Crystal  Symmetry  Theory  GH [GPa]  Young's modulus E in the Hill approximation [GPa]  Second-order elastic constant C11 [GPa]  Second-order elastic constant C12 [GPa]  Second-order elastic constant C44 [GPa]  lab value
cubic SrHfO3  Pm-3m  DFT-PBE  98.26  245.3  342.5  72.10  79.19  SrHfO3 (Pnma): Young's modulus 219.8 GPa (polycrystal); SrHfO3 (orthorhombic perovskite, Pnma): shear modulus 87.9 GPa (ceramic, 298 K, 91% dense, ultrasonic pulse-echo)